According to HSE06, Ba3SrIn4N4 (I4mm) has a mean density of states in a window of roughly ±0.4 eV centred on E<sub>F</sub> of 0.170 states/eV per atom and an energy relative to the composition-weighted average of SrInN and BaInN in their P4/nmm forms of 13.91 meV per atom.
According to HSE12s, Ca<sub>2</sub>Co<sub>2</sub>AgAuGe<sub>4</sub> (C222) (remark: not the ground state) has a mean density of states in a window of roughly ±0.4 eV centred on E<sub>F</sub> of 0.278 states/eV per atom, a spin polarization near the Fermi level of -3.20 % and a maximum site-projected spin moment of 2.072 μ_B.
According to TASK, hcp Co (P63/mmc) has a mean density of states in a window of roughly ±0.4 eV centred on E<sub>F</sub> of 0.768 states/eV per atom, a spin polarization near the Fermi level of -70.90 % and a maximum site-projected spin moment of 1.775 μ_B. Experimentally, Co (P63/mmc) has an ordered moment of 1.71 μB (powder, for Co).
At the r2SCAN+SOC level, Pd<sub>2</sub>Cd<sub>5</sub>Au (Cmmm) shows a mean density of states in a window of roughly ±0.4 eV centred on E<sub>F</sub> of 0.318 states/eV per atom.
According to TM, MoFe<sub>2</sub>ScN (P4/mmm) has a mean density of states in a window of roughly ±0.4 eV centred on E<sub>F</sub> of 0.762 states/eV per atom and a maximum site-projected spin moment of 1.897 μ_B.
According to LDA (VWN), LaZnAl (Imm2) has a mean density of states in a window of roughly ±0.4 eV centred on E<sub>F</sub> of 0.643 states/eV per atom.
At the optB88-vdW level, Heusler NbRu<sub>2</sub>Ga shows a mean density of states in a window of roughly ±0.4 eV centred on E<sub>F</sub> of 0.137 states/eV per atom.
At the r2SCAN level, CoNi<sub>2</sub>Pt<sub>3</sub>Cu<sub>6</sub> (C2/m) shows a mean density of states in a window of roughly ±0.4 eV centred on E<sub>F</sub> of 0.611 states/eV per atom, a spin polarization near the Fermi level of -38.58 %, a highest zone-center phonon frequency of the computed cell of 271.4 cm-1, a maximum site-projected spin moment of 2.057 μ_B and an energy relative to the composition-weighted average of CoPtCu<sub>2</sub> and NiPtCu<sub>2</sub> in their R-3m forms of -0.622 meV per atom.